According to HSE06, Sc$_5$GaN$_6$ (scandium gallium nitride) [P4/mmm] has a theoretical E$_g$ of 1.06 eV. At the B3PW91 level, WO3 [P4/nmm] shows a theoretical E$_g$ of 1.93 eV. As measured, WO3 (P21/c) has a band gap of 2.8 eV (n-type). At the PBE level, LiCoF$_4$ (lithium cobalt fluoride) [P2$_1$/c] (+2% uniaxial strain along [010], other dimensions held) shows a theoretical E$_g$ of 0.38 eV. At the PBEsol level, InGa$_3$S$_4$ (indium gallium sulfide) [P3m1] (on the lattice of InGa3Se4) shows a theoretical E$_g$ of 0.58 eV. At the HSE06 level, LiBaTiH$_6$ (lithium barium titanium hydride) [F$\bar{4}$3m] shows a theoretical E$_g$ of 0.00 eV. According to PBEsol0, K$_2$CuAs (potassium copper arsenide) [Cmcm] has a theoretical E$_g$ of 2.33 eV. At the PBEsol level, Li$_2$TaNbO$_6$ (lithium tantalum niobium oxide) [R$\bar{3}$] (+1.6% biaxial strain in the (0001) plane) shows a theoretical E$_g$ of 2.81 eV. According to PBE+SOC, NiIrZnSi (nickel iridium zinc silicide) [F$\bar{4}$3m] (at 6 GPa) has a theoretical E$_g$ of 0.00 eV. At the B3LYP level, PbGeSi$_4$N$_8$ [F$\bar{4}$3m] shows a theoretical E$_g$ of 3.68 eV. At the PBEsol level, K$_3$TeF [Pm$\bar{3}$m] (+1.2% biaxial strain in the (001) plane) shows a theoretical E$_g$ of 2.33 eV. At the revTPSS level, GaAl2Bi3 [P3m1] shows a theoretical E$_g$ of 0.00 eV. According to r²SCAN, TlKAs2F12 [P-1] has a theoretical E$_g$ of 5.24 eV. At the PBE level, CoPt$_3$AgCd$_3$ intermetallic [P4mm] (on the lattice of CoAu3AgCd3) shows a theoretical E$_g$ of 0.00 eV. At the HSE03 level, an isolated sheet of Hf$_3$ZrSe$_8$ (hafnium zirconium selenide) shows a theoretical E$_g$ of 1.08 eV. At the GW (G0W0 from PBE) level, cubic perovskite BaTiO$_3$ shows a theoretical E$_g$ of 3.04 eV. Measurements on it find a band gap of 3.41 eV (thermal gap from high-temperature equilibrium conductivity (above 600 C), conductivity minimum vs PO2). At the r²SCAN level, SnSi3C4 [P-43m] (+1.6% uniaxial strain along [111]) shows a theoretical E$_g$ of 1.97 eV. According to PBE+D4, MgAl$_3$ intermetallic [Cmmm] (-3% biaxial strain in the (001) plane) has a theoretical E$_g$ of 0.00 eV. According to PBE0, cubic perovskite BaZrO$_3$ (+2% biaxial strain in the (110) plane, other dimensions held) has a theoretical E$_g$ of 5.26 eV. Measurements on unstrained BaZrO3 (cubic perovskite, Pm-3m) find a band gap of 4.74 eV (UV-visible transmittance). According to PBE+D3(BJ), WAsBr [P$\bar{6}$m2] (at 6 GPa) has a theoretical E$_g$ of 0.00 eV. At the PBEsol+D3(BJ) level, Al$_3$AsSb$_2$ [P3m1] shows a theoretical E$_g$ of 0.53 eV. At the HSE06@PBE level, SiO2 [C2] shows a theoretical E$_g$ of 7.47 eV. Experiment gives SiO2 (phase not stated) a band gap of 9.0 eV (indirect). At the r²SCAN level, HfRhGe (hafnium rhodium germanide) [P$\bar{6}$2m] (+1.5% biaxial strain in the (10-10) plane) shows a theoretical E$_g$ of 0.00 eV. At the PBE level, Pb$_2$HgSe$_3$ (lead mercury selenide) [P$\bar{3}$m1] (remark: doubtful: the gap is so narrow that the bands may be crossed or inverted) shows a theoretical E$_g$ of 0.11 eV. At the LDA level, CdZnTe2 [P-4m2] shows a theoretical E$_g$ of 0.91 eV.